First-principles data

Ga2ScN3 (space group Cm)
functional: r2SCAN+D3(BJ)
volume: 12.2 Å³/atom

AlGaInN3 (space group P21)
functional: rev-vdW-DF2
volume: 12.6 Å³/atom

Co2Cu (space group P2/m)
functional: PET-OMat-S (machine-learned potential)
volume: 11.2 Å³/atom

Ga2In2AsPSb2 (space group Cm)
functional: PET-MAD-S 1.6 (machine-learned potential)
volume: 28.0 Å³/atom

cesium (space group Im-3m)
functional: DFT-r2SCAN
volume: 122.0 Å³/atom
measured: volume = 110.45 Å³/atom (5 K, diffraction)

ordered Sn0.25Si0.75 (space group P3m1)
functional: PET-OMat-S (machine-learned potential)
volume: 23.9 Å³/atom

Mo3Se4 (space group R-3m)
functional: PBE+D3(BJ)
volume: 17.6 Å³/atom
measured: Mo3Se4 (R-3): volume = 21.06 Å³/atom (diffraction)

SnCd4SiO8 (space group F-43m)
functional: BLYP
volume: 14.0 Å³/atom

CuNi (space group P-6m2)
functional: SevenNet-0 (machine-learned potential)
volume: 11.2 Å³/atom

Cd3Se2S (space group Cc)
functional: Stillinger-Weber (force field)
volume: 26.7 Å³/atom

cubic zinc telluride
functional: PW91
volume: 29.5 Å³/atom
measured: volume = 28.22 Å³/atom (diffraction)

beta-tridymite SiO2 (space group P63/mmc)
functional: DFT-PBE
volume: 17.6 Å³/atom
measured: volume = 15.23 Å³/atom (diffraction)

GeSiO4 (space group C2221)
functional: DFT-r2SCAN
volume: 14.3 Å³/atom

TiZrBa2O6 (space group Fm-3m)
functional: PBE+U
volume: 14.2 Å³/atom

SnBiSbTe4 (space group R3m)
functional: DFT (LDA)
volume: 31.9 Å³/atom

Ta2TiC3 (space group I4/mmm)
functional: DFT-PBEsol
volume: 10.7 Å³/atom

CdIrLa (space group P-62m)
functional: DFT-r2SCAN
volume: 23.0 Å³/atom

Hf4BNO2 (space group P2/m)
functional: MACE-MPA-0 (machine-learned potential)
volume: 12.3 Å³/atom

Zr4CAs4 (space group I4/mmm)
functional: DFT-PBEsol
volume: 25.8 Å³/atom

Al3GaIn2As6 (space group Cm)
functional: PET-OMat-S (machine-learned potential)
volume: 25.5 Å³/atom

Al3Co6TaNi2 (space group Pmm2)
functional: MACE-MPA-0 (machine-learned potential)
volume: 12.0 Å³/atom

ordered Ga0.5Al0.5N (space group Cm)
functional: DFT-PBEsol
volume: 10.9 Å³/atom

Mo6W (space group C2/m)
functional: PET-OMat-S (machine-learned potential)
volume: 15.8 Å³/atom

zinc metagermanate (space group C2/m)
functional: DFT-PBEsol
volume: 10.5 Å³/atom